DFT results

[DFT-r2SCAN] Ti2NbSn (space group Ama2), on the lattice of Ti2VSn (remark: doubtful: the average over energy may be far from the value at the Fermi level itself, and can even change the other way): density of electronic states g(E) within roughly 0.2 eV on either side of the Fermi level = 1.312 states/eV per atom
[DFT (LDA)] AlAgGe (space group No. 216): cell volume per atom = 18 A^3/atom
[HSE06+D3(BJ)] ordered P₂Se₀.₅S₀.₅ (space group No. 2): cell volume per atom = 21 A^3/atom
[MN15] Zn₂Cu₂Ca₃P₄ (space group No. 164), -4.5% [0001] uniaxial strain: cell volume per atom = 18 A^3/atom; vs observed: unstrained Zn2Cu2Ca3P4 (P-3m1): volume = 18.71 Å³/atom (diffraction)
[MACE-MPA-0 (machine-learned potential)] α-tellurium dioxide, -1.2% [100] uniaxial strain: strain energy = 0.182 meV per atom, σ (uniaxial, tension positive) = -0.298 GPa
[DFT-PBEsol] Al₂GaTa (space group No. 139): basal-plane ρλ = 47.37 10⁻¹⁶ Ω m², c-axis resistivity scaling figure of merit (ρ0λ) = 55.45 10⁻¹⁶ Ω m², Hill-averaged Poisson ratio = 0.203, longitudinal wave velocity of the polycrystalline aggregate = 5.895 km s⁻¹, shear sound speed (polycrystalline) = 3.598 km s⁻¹, elastic-constant Debye temperature TD = 474.1 K
[optB88-vdW] La3SbBiAs (space group C2/c), at 1.5 GPa: density of electronic states g(E) within roughly 0.4 eV on either side of the Fermi level = 0.194 states/eV per atom
[DFT-HSE06] ordered Cr₂Al₀.₅In₀.₅B₂ (space group No. 12): density of electronic states g(E) within roughly 0.4 eV on either side of the Fermi level = 0.456 states/eV per atom, highest phonon frequency at q = 0 for the cell used in the calculation = 897.6 cm⁻¹
[DFT (LDA)] Sn7C (space group P-43m), +4.5% shear strain between [001] and [110]: min. optical phonon freq. at Γ (imag. as negative) = 45.23 cm⁻¹
[MACE-MPA-0 (machine-learned potential)] Pb₃SnIn₄ (space group No. 21): shear modulus (VRH average) = 5.95 GPa, aggregate Young's modulus Y (VRH) = 16.95 GPa, highest phonon frequency at q = 0 for the cell used in the calculation = 85.87 cm⁻¹, energy relative to the composition-weighted average of InSn and InPb in their I41/amd forms = 2.150 meV per atom, Hill-averaged Poisson ratio = 0.424, longitudinal wave velocity of the polycrystalline aggregate = 2.296 km s⁻¹
[RPA@r²SCAN] CdRuBaH₆ (space group No. 8): ΔEf = -0.2 eV per atom
[AM05] Ni₂TiSi (space group No. 194): cell volume per atom = 12 A^3/atom
[DFT-r2SCAN] Cd₂MgS₃ (space group No. 164), biaxial ε∥ = +1.5%, (0001) plane: static εr = 26
[DFT-r2SCAN] ZnTe (space group P6422), +2.25% uniaxial strain along [0001]: min. optical phonon freq. at Γ (imag. as negative) = 51.59 cm⁻¹
[DFT-PBEsol] Co₄SbAs₃S₄ (space group No. 1): longitudinal wave velocity of the polycrystalline aggregate = 6.625 km s⁻¹, shear sound speed (polycrystalline) = 4.016 km s⁻¹, elastic-constant Debye temperature TD = 543.1 K
[r²SCAN+D3(BJ)] BaS2O6 (space group R3): ΔEf = -1.9 eV per atom
[r²SCAN+D3(BJ)-ATM] NbRb₂SeBr₅ (space group No. 107): average high-frequency dielectric constant = 4.022, static refractive index n(0) averaged over directions = 2.006
[DFT-r2SCAN] SnCdNa₂S₄ (space group No. 82): cell volume per atom = 27 A^3/atom
[SevenNet-0+D3(BJ) (machine-learned potential)] Bi2OTe2 (space group C2/m): min. optical phonon freq. at Γ (imag. as negative) = 26.56 cm⁻¹
[DFT-r2SCAN] Al₅N₂P₂Sb (space group No. 160): min. optical phonon freq. at Γ (imag. as negative) = 51.83 cm⁻¹
[DFT-PBEsol] Ge₃S₂BrCl (space group No. 8): mean distance d_avg of the 6 nearest atoms from the Ge site = 2.738 angstrom
[DFT-HSE06] α-PdTi: cell volume per atom = 15 A^3/atom; vs observed: PdTi (Pm-3m): volume = 16.08 Å³/atom (diffraction)
[DFT-HSE06] LaBaNO (space group No. 160), biaxial ε∥ = +1.5%, (10-10) plane (remark: without LO-TO splitting): top zone-centre optical mode = 457 cm⁻¹
[PET-OMAD-S (machine-learned potential)] MoTi₃ (space group No. 65): cell volume per atom = 16 A^3/atom
[TASK] TiTaNbIr (space group F-43m): density of electronic states g(E) within roughly 0.2 eV on either side of the Fermi level = 0.743 states/eV per atom, Fermi-surface average of vF = 3.724 10⁵ m/s
[DFT-r2SCAN] Sn₃Ge₈Pb (space group No. 156), biaxial ε∥ = -0.75%, (11-20) plane (remark: without LO-TO splitting): top zone-centre optical mode = 269 cm⁻¹
[SevenNet-l3i5 (machine-learned potential)] RbClF₂ (space group No. 166) (remark: doubtful: it relaxed to a cell whose proportions differ from the given one's by over 8%): compression modulus = 11 GPa
[DFT (LDA)] AlYN₂ (space group No. 156): reciprocal of the direction-averaged inverse hole effective mass = 1.721 m0
[PBEsol+DMFT] corundum vanadium(III) oxide, biaxial ε∥ = -2%, (11-20) plane: calculated bandgap = 0.0 eV; vs observed: unstrained V2O3 (monoclinic, antiferromagnetic insulator, C2/c): band gap = 0.75 eV (single crystal, optical conductivity)
[HSE06+D3] H₅NCl₂ (space group No. 44): min. optical phonon freq. at Γ (imag. as negative) = 92.43 cm⁻¹
[DFT-PBEsol] Zr6GaAl (space group P-6m2): min. optical phonon freq. at Γ (imag. as negative) = 83.13 cm⁻¹, ρph(300 K) in the ab plane = 86.80 micro-ohm cm, phonon-induced electrical resistivity in the c direction at 300 K = 40.74 micro-ohm cm, λe-ph = 0.627, electron mean free path (EMFP) at 300 K = 6.167 nm
[rev-vdW-DF2] CdI2-type silicon disulfide, P = 4.5 GPa: cell volume per atom = 17 A^3/atom; vs observed: SiS2 (I-42d) at ambient pressure: volume = 21.34 Å³/atom (diffraction)